fcc Ir in Fm-3m / r²SCAN / volume 14 A^3/atom; vs lab value: volume 14.15 Å³/atom (diffraction)